{"compound": "CsTa3O8", "space_group": "R-3m", "system": "(10-14) surface", "method": "r²SCAN", "surface energy [J/m²]": 0.70}
{"compound": "GdAu3O6", "space_group": "C2/c, no. 15", "system": "(11-3) slab", "method": "r²SCAN", "remark": "may be polar", "surface energy [J/m²]": 1.14}
{"compound": "NbAl", "space_group": "P4/mmm", "method": "r²SCAN", "formation energy [eV per atom]": -0.35}
{"compound": "Ba2BiGaO6", "space_group": "Fm-3m, no. 225", "method": "r²SCAN", "density [g/cm³]": 7.75, "energy above competing phases [meV/atom]": 5, "cohesive energy [eV/atom]": 4.79}
{"compound": "Na3CaSi8", "space_group": "P-3m1, no. 164", "method": "r²SCAN", "formation energy [eV per atom]": -0.06}
{"compound": "CuAu-type CuInTe2", "lab value": "CuInTe2 (I-42d): bulk modulus = 36 GPa", "method": "r²SCAN", "bulk modulus [GPa]": 49}
{"compound": "Zr2V2C3", "space_group": "C2/m, no. 12", "method": "phonons alone in r2SCAN, at 300 K", "mean free path of electrons at 300 K in r2SCAN, with any correction for spin-orbit coupling [nm]": 7.2, "phonon-limited resistivity at 300 K in r2SCAN, with any correction for spin-orbit coupling [μΩ cm]": 37.23}
{"compound": "RbTlEr4Ta2W4O24", "space_group": "P2, no. 3", "method": "PBE0", "formation energy [eV per atom]": -2.79}
{"compound": "Ga2Ge2S7", "space_group": "Imm2, no. 44", "method": "r2SCAN+rVV10", "volume [Å³ per atom]": 21.9}
{"compound": "(ClO2)PF6", "space_group": "C2/c, no. 15", "system": "(111) slab", "method": "r2SCAN+rVV10", "remark": "perhaps lowered by a distortion", "surface energy [J/m²]": 0.30}
{"compound": "Cu2BeSiSe4", "space_group": "I-4, no. 82", "method": "PBEsol", "computed band gap [eV]": 1.11}
{"compound": "MnCo4", "space_group": "R-3m, no. 166", "method": "r²SCAN", "density [g/cm³]": 8.46, "energy above competing phases [meV/atom]": 20, "cohesive energy [eV/atom]": 4.51, "states at Fermi level [per eV per atom]": 0.73}
{"compound": "Zr3N2", "space_group": "Immm", "method": "r²SCAN", "volume [Å³ per atom]": 14.7}
{"compound": "Y2Zr2O7", "space_group": "P-1, no. 2", "method": "r²SCAN", "volume [Å³ per atom]": 13.0}
{"compound": "Sr2AuBi", "space_group": "Fm-3m, no. 225", "method": "r2SCAN+rVV10", "net magnetic moment [μB per atom]": 0.00}
{"compound": "Nb4MoGaAl2", "space_group": "I4/mcm, no. 140", "method": "r²SCAN", "formation energy [eV per atom]": -0.33}